Formula & Symmetry & experimental value & Functional & Remark & Result \\
\hline
Fe₂Mo₃O₁₂ (iron(III) molybdate) & Pm, monoclinic & Fe2Mo3O12 (P21/c): ordered moment 4.34 μB (for Fe, neutron diffraction) & PBE+U & - & maximum local magnetic moment 3.92 μ_B; saturation magnetization 0.00 T; energy advantage of parallel spin alignment over the best alternative arrangement -6 meV per magnetic atom \\
NiSc2TiO6 & R3 & - & DFT (PBE) & - & maximum local magnetic moment 1.53 μ_B; saturation magnetization 0.00 T; energy advantage of parallel spin alignment over the best alternative arrangement -4 meV per magnetic atom \\
Tl2MnPdCl6 & C2 & - & r2SCAN+U & - & maximum local magnetic moment 4.39 μ_B; saturation magnetization 0.00 T; energy advantage of parallel spin alignment over the best alternative arrangement -93 meV per magnetic atom \\
Mn₄Rh & Cmmm, orthorhombic & - & r2SCAN meta-GGA & the magnetic order is undecided & maximum local magnetic moment 3.87 μ_B; saturation magnetization 0.00 T; absolute spin polarisation at the Fermi level 0.0 %; energy advantage of parallel spin alignment over the best alternative arrangement -274 meV per magnetic atom \\
BrClTi & C2/m, monoclinic & - & r2SCAN meta-GGA & - & maximum local magnetic moment 1.23 μ_B; saturation magnetization 0.00 T \\
CoCr₂O₈ & P1̄, triclinic & - & r2SCAN+U & - & maximum local magnetic moment 0.87 μ_B; saturation magnetization 0.00 T; energy advantage of parallel spin alignment over the best alternative arrangement -3 meV per magnetic atom \\
Fe₂GeNi₃O₈ & R3̄m, rhombohedral & - & r2SCAN+U & - & maximum local magnetic moment 3.70 μ_B; saturation magnetization 0.33 T; energy advantage of parallel spin alignment over the best alternative arrangement -133 meV per magnetic atom \\
Fe₃Ta & P3m1, trigonal & - & r2SCAN meta-GGA & - & maximum local magnetic moment 3.15 μ_B; saturation magnetization 1.49 T; absolute spin polarisation at the Fermi level 17 %; energy advantage of parallel spin alignment over the best alternative arrangement 7 meV per magnetic atom \\
Na2CoGeO4 & P2/c & Na2CoGeO4 (phase not stated): ordered moment 3 μB (for Co, 1.2 K) & r2SCAN+U & - & maximum local magnetic moment 2.61 μ_B; saturation magnetization 0.00 T; energy advantage of parallel spin alignment over the best alternative arrangement -2 meV per magnetic atom \\
CsFeI₄ (caesium tetraiodoferrate(III)) & I4̄, tetragonal & - & r2SCAN+U+rVV10 & - & maximum local magnetic moment 3.82 μ_B; saturation magnetization 0.00 T; energy advantage of parallel spin alignment over the best alternative arrangement -14 meV per magnetic atom \\
Cs₂NiO₃ & Cmcm, orthorhombic & - & r2SCAN+rVV10 & - & maximum local magnetic moment 1.78 μ_B; saturation magnetization 0.00 T; energy advantage of parallel spin alignment over the best alternative arrangement -291 meV per magnetic atom \\
Co₂PSc & Fm3̄m, cubic & - & r2SCAN+rVV10 & - & maximum local magnetic moment 1.20 μ_B; saturation magnetization 0.48 T; absolute spin polarisation at the Fermi level 100 %; energy advantage of parallel spin alignment over the best alternative arrangement 169.5 meV per magnetic atom \\
Mn₂O₃ (dimanganese trioxide) & Pmmn, orthorhombic & Mn2O3 (Pbca): ordered moment 4.2 μB (for Mn, 2 K, neutron powder diffraction) & r2SCAN+U & - & maximum local magnetic moment 3.35 μ_B; saturation magnetization 0.00 T; energy advantage of parallel spin alignment over the best alternative arrangement -19 meV per magnetic atom \\
BiCu₃Ir₄O₁₂ & Im3̄, cubic & - & r2SCAN meta-GGA & the magnetic order is undecided & maximum local magnetic moment 0.59 μ_B; saturation magnetization 0.32 T; absolute spin polarisation at the Fermi level 42 %; energy advantage of parallel spin alignment over the best alternative arrangement 3 meV per magnetic atom \\
CmBO₃ & P2₁, monoclinic & - & r2SCAN meta-GGA & - & maximum local magnetic moment 6.42 μ_B; saturation magnetization 0.00 T; energy advantage of parallel spin alignment over the best alternative arrangement -4 meV per magnetic atom \\
Co₂F₆Li & P4₂nm, tetragonal & - & r2SCAN+U & - & maximum local magnetic moment 3.12 μ_B; saturation magnetization 0.00 T; energy advantage of parallel spin alignment over the best alternative arrangement -36 meV per magnetic atom \\
AgCrF₆Pd & F4̄3m, cubic & - & r2SCAN+U & - & maximum local magnetic moment 2.47 μ_B; saturation magnetization 0.44 T; energy advantage of parallel spin alignment over the best alternative arrangement 24 meV per magnetic atom \\
ordered Zr₃Sn₀.₅Si₀.₅ & Pm3̄, cubic & - & r2SCAN meta-GGA & - & maximum local magnetic moment 0.13 μ_B; saturation magnetization 0.11 T; absolute spin polarisation at the Fermi level 2 %; energy advantage of parallel spin alignment over the best alternative arrangement 4 meV per magnetic atom \\
CrF₆W & R3, rhombohedral & - & r2SCAN+U & the magnetic order is undecided & maximum local magnetic moment 2.45 μ_B; saturation magnetization 0.62 T; energy advantage of parallel spin alignment over the best alternative arrangement 0.0 meV per magnetic atom \\
GdNiZn & Pnma, orthorhombic & - & DFT (PBE) & - & maximum local magnetic moment 6.96 μ_B; saturation magnetization 0.00 T; absolute spin polarisation at the Fermi level 0.0 %; energy advantage of parallel spin alignment over the best alternative arrangement -5 meV per magnetic atom \\
O₆Re₂Sn & C2/m, monoclinic & - & r2SCAN meta-GGA & - & maximum local magnetic moment 0.50 μ_B; saturation magnetization 0.00 T; energy advantage of parallel spin alignment over the best alternative arrangement -71 meV per magnetic atom \\
LiCrF4 & Cmmm & - & r2SCAN meta-GGA & the magnetic order is undecided & maximum local magnetic moment 2.37 μ_B; saturation magnetization 0.55 T; energy advantage of parallel spin alignment over the best alternative arrangement 0.0 meV per magnetic atom \\
Co₂Fe₂Mn & R3̄m, rhombohedral & - & r2SCAN meta-GGA & - & maximum local magnetic moment 3.39 μ_B; saturation magnetization 2.48 T; absolute spin polarisation at the Fermi level 8 %; energy advantage of parallel spin alignment over the best alternative arrangement 183 meV per magnetic atom \\
NiO₆PbSi₂ & C2/c, monoclinic & - & r2SCAN+U & - & maximum local magnetic moment 1.74 μ_B; saturation magnetization 0.00 T; energy advantage of parallel spin alignment over the best alternative arrangement -2 meV per magnetic atom \\
FeHfNa₂S₄ & I4̄, tetragonal & - & r2SCAN meta-GGA & - & maximum local magnetic moment 3.31 μ_B; saturation magnetization 0.00 T; energy advantage of parallel spin alignment over the best alternative arrangement -14 meV per magnetic atom \\
As₃Mn₂O₁₂Pr & P2, monoclinic & - & r2SCAN meta-GGA & 4f moments left out & maximum local magnetic moment 4.32 μ_B; saturation magnetization 0.00 T; energy advantage of parallel spin alignment over the best alternative arrangement -5 meV per magnetic atom \\
Ni2MnIn & Fm-3m & ordered moment 3.7 μB (for Mn, 15 K, XMCD), saturation moment per atom 1.1 μB & r2SCAN meta-GGA & - & maximum local magnetic moment 3.85 μ_B; saturation magnetization 1.03 T; absolute spin polarisation at the Fermi level 58 %; energy advantage of parallel spin alignment over the best alternative arrangement 33 meV per magnetic atom \\
Rb3Mn2Fe2S6 & C2/m & - & r2SCAN meta-GGA & - & maximum local magnetic moment 4.06 μ_B; saturation magnetization 0.00 T; energy advantage of parallel spin alignment over the best alternative arrangement -209 meV per magnetic atom \\
FeI₆LiMo & P312, trigonal & - & r2SCAN+U+rVV10 & - & maximum local magnetic moment 3.64 μ_B; saturation magnetization 0.00 T; energy advantage of parallel spin alignment over the best alternative arrangement -7 meV per magnetic atom \\
CoCsF₆K₂ & P1̄, triclinic & - & r2SCAN+U & the magnetic order is undecided & maximum local magnetic moment 3.16 μ_B; saturation magnetization 0.00 T; energy advantage of parallel spin alignment over the best alternative arrangement 0.0 meV per magnetic atom \\
CdF₆PdTl₂ & Fm3̄m, cubic & - & r2SCAN meta-GGA & - & maximum local magnetic moment 1.39 μ_B; saturation magnetization 0.00 T; energy advantage of parallel spin alignment over the best alternative arrangement -25 meV per magnetic atom \\
Ca₂Ge₂Mn & I4₁/amd, tetragonal & - & r2SCAN meta-GGA & - & maximum local magnetic moment 3.92 μ_B; saturation magnetization 0.01 T; absolute spin polarisation at the Fermi level 35 %; energy advantage of parallel spin alignment over the best alternative arrangement -297 meV per magnetic atom \\